Ga2GeMn3Pd2Rh4 (P21/m); r2SCAN; crystallographic density Dx 9.88 g/cc; ΔE vs. competing phases 31 meV/atom; energy of cohesion 4.71 eV/atom; N(EF) 0.28 per eV per atom
AlCu (Pmma), (011)-oriented surface; r2SCAN; work function φ 4.4 eV
Hf15O32W (P1); r2SCAN; shear modulus μ 104 GPa; elastic modulus (E) 268 GPa
cupric metaphosphate (CuP2O6) (P2/c); HSE06; net magnetic moment μ 0.0 Bohr magnetons per atom
Pb3O4 (P42/mbc); r2SCAN; net magnetic moment μ 0.0 Bohr magnetons per atom
H3La2N3 (Fddd); r2SCAN; net magnetic moment μ 0.0 Bohr magnetons per atom
FGdHf7O15 (P1); r2SCAN; shear modulus μ 87 GPa; elastic modulus (E) 227 GPa
K8OSe3 (I4/mmm); SCAN; crystallographic density Dx 2.40 g/cc
N2O5Zr4 (C2/m); PBEsol; K0 151 GPa
GaNaO6Si2 (Pbca); r2SCAN; shear modulus μ 78 GPa; elastic modulus (E) 196 GPa
C6Th2Y (C2/c); r2SCAN; average volume per atom 15 Å³ per atom
orthorhombic sodium metatantalate (Pnma); DD-r2SCANH with spin-orbit coupling; difference between the lowest direct and fundamental band gaps (E_dir − Eg) in DD-r2SCANH 0.00 eV
Pr3SbSe3 (I4132); r2SCAN+rVV10; crystallographic density Dx 5.54 g/cc; ΔE vs. competing phases 93 meV/atom
Cu3O6W (Pa-3), (100)-oriented surface; r2SCAN; E_vac − E_VBM 6.9 eV
F2Ga7InO11 (C2/m); r2SCAN; average volume per atom 11 Å³ per atom
Al4Nb10Zn (P42/mnm), (201)-oriented surface; r2SCAN; work function φ 3.8 eV
In2NTi3 (R3m); r2SCAN; formation energy from the elements -0.7 eV/atom
L21 AlCu2Sc, (331)-oriented surface; r2SCAN; surface energy γ 1.7 J/m²
Ag5In4Li5O20Sc6 (C2/m), Cd-for-In substitution; the study of a defect (r2SCAN, against HSE06's band edges); mid-gap defect formation energy in the most favourable chemical-potential limit -0.02 eV
ThNi2Si2C (I4/mmm), (001) surface, no spin; r2SCAN; surface energy γ 1.8 J/m²
O45Sr17Ti14 (Amm2); r2SCAN+U; average volume per atom 13 Å³ per atom
AsBiO3 (P21/m); r2SCAN+rVV10; crystallographic density Dx 7.90 g/cc; ΔE vs. competing phases 33 meV/atom; energy of cohesion 4.20 eV/atom
BiCaClO2 (I4mm); HSE06; calculated minimum direct energy gap 3.64 eV
SnTi3 (Fm-3m), (100)-oriented surface; r2SCAN; surface energy γ 1.6 J/m²
N5Ti4V (I4/m); r2SCAN; highest magnetic moment on any atom 1.43 μ_B; magnetic polarization J 0.00 T; abs(P(EF)) 0.00 %; energy of the lowest non-ferromagnetic order relative to the ferromagnetic state -69 meV per magnetic atom
O5TaV (P4/n), (001)-oriented surface; the study of adsorption in HSE06 (starting from r2SCAN's structures); ΔE_ads(OH) at the HSE06 level 2.58 eV
half-Heusler PtSnTh; r2SCAN+rVV10; crystallographic density Dx 11.68 g/cc; ΔE vs. competing phases -90 meV/atom; energy of cohesion 6.47 eV/atom
B8BiPbZr5 (P3m1); r2SCAN+rVV10; average volume per atom 14 Å³ per atom
BeIPd4 (I4/mmm); r2SCAN; crystallographic density Dx 8.99 g/cc; ΔE vs. competing phases 79 meV/atom; energy of cohesion 3.82 eV/atom; N(EF) 0.68 per eV per atom
BaCaCsH3S (P4/nmm); PBEsol ΔSCF, scaled to measurement; estimated E_abs (Ce³⁺, lowest 4f→5d) 2.04 eV
CuSiB6 (Cmce); HSE06; net magnetic moment μ 0.0 Bohr magnetons per atom
LaPd6Sn (Fm-3m); r2SCAN; average volume per atom 17 Å³ per atom